NaCl-type silver fluoride / r²SCAN / lattice constant a 4.923 Å; vs measured: a = 4.92 Å (rocksalt, 298 K)
Na2In2SiS6 (Cc) / r²SCAN0 / formation energy -1.09 eV/atom
trinickel silicide (Pm-3m) / vdW-DF-cx / volume 10.5 Å³/atom
LuNiSi3 (Cmmm) / PBE0 / lattice constant a 3.875 Å / lattice constant b 20.751 Å / lattice constant c 3.882 Å
layered LiVO2 (R-3m) / vdW-DF3-opt2 / computed band gap 0.00 eV
defect chalcopyrite mercury gallium selenide (I-4) / r²SCAN-L / lattice constant a 5.832 Å / lattice constant c 10.847 Å; vs measured: a = 5.711, c = 10.814 Å (powder XRD)
matlockite-type barium fluorochloride / rVV10 / bulk modulus 49 GPa; vs measured: bulk modulus = 45 GPa (powder, high-pressure X-ray diffraction)
perovskite potassium nickel trifluoride / optB88-vdW (remark: in its own antiferromagnetic order) / net magnetic moment 0.00 μB/atom
MAX-phase Ti2GeC / SCAN / longitudinal speed of sound 7.58 km/s / transverse speed of sound 4.54 km/s / Debye temperature 633 K; vs measured: Debye temperature = 625 K (211 MAX phase, calorimetric)
paratellurite (tellurium dioxide) / r²SCAN, corrected for spin-orbit coupling / formation energy -1.04 eV/atom; vs measured: formation enthalpy = -322.6 kJ/mol (298 K)
KOs2O6 (Fd-3m) / r²SCAN+rVV10 / spin moment of Os 0.65 μB
wurtzite CdSe (P63mc) / revTPSS / formation energy -0.56 eV/atom; vs measured: formation enthalpy = -143 kJ/mol (298 K, experimental value quoted from handbooks)
B1 rubidium iodide / vdW-DF2 / elastic constant C33 29.5 GPa / elastic constant C44 2.8 GPa / elastic constant C66 2.8 GPa; vs measured: C44 = 2.81 GPa (rock salt, single crystal)
Zr5Sn3 (P63/mcm) / RPBE / lattice constant a 8.596 Å / lattice constant c 5.847 Å; vs measured: a = 8.461 Å (Mn5Si3 type)
zinc-blende beryllium sulfide (F-43m) / revPBE+D3 / lattice constant a 4.782 Å; vs measured: a = 4.86 Å (sphalerite, powder)
α-zirconium monosilicide (Pnma) / rVV10 / volume 17.9 Å³/atom; vs measured: volume = 17.41 Å³/atom (diffraction)